How well do first-principles methods describe BaAg2SnSe4 (I222)?

Longitudinal speed of sound: calculated: r2SCAN+rVV10 3.12 km/s | expt.: 2736 m/s, or 2.736 km/s
Band gap: calculated: DFT (PBE) 0.19 eV; HSEsol 0.81 eV; DFT (PBEsol) 0.00 eV; PBE0 1.39 eV; DD-RSH-CAM with spin-orbit coupling 1.41 eV; HSE06 hybrid DFT 0.87 eV; HSE06@PBE 0.92 eV; optB88-vdW 0.23 eV; PW91 0.17 eV; r2SCAN+rVV10 0.38 eV; r2SCAN meta-GGA 0.50 eV | expt.: 1.42 eV (298 K, diffuse reflectance)
Volume: calculated: PET-OMat-S (machine-learned potential) 29.52 Å³/atom; PET-MAD-S 1.6 (machine-learned potential) 28.51 Å³/atom; r2SCAN meta-GGA 28.62 Å³/atom; HSEsol 27.48 Å³/atom; PET-OMAD-S (machine-learned potential) 27.2 Å³/atom; DFT (PBEsol) 27.19 Å³/atom; MACE-MPA-0+D3(BJ) (machine-learned potential) 27.13 Å³/atom; r2SCAN+rVV10 27.78 Å³/atom; DFT (PBE) 29.52 Å³/atom | expt.: 27.81 Å³/atom (298 K, diffraction)
Lattice thermal conductivity at 300 K: calculated: r2SCAN+rVV10 0.53 W/(m K) | expt.: 0.5 W/(m K) (thermal conductivity, 298 K, lattice part)
Transverse speed of sound: calculated: r2SCAN+rVV10 1.6 km/s | expt.: 1444 m/s, or 1.444 km/s
Debye temperature: calculated: r2SCAN+rVV10 176 K | expt.: 160 K (polycrystal, calorimetric, Cp/T against T^2)
Density: calculated: DFT (PBE) 5.538 g/cm³; HSEsol 5.95 g/cm³; r2SCAN meta-GGA 5.71 g/cm³; r2SCAN+rVV10 5.89 g/cm³; DFT (PBEsol) 5.963 g/cm³ | expt.: 5.941 g/cm³ (orthorhombic, X-ray density); 5.88 g/cm³ (orthorhombic, calculated from X-ray cell)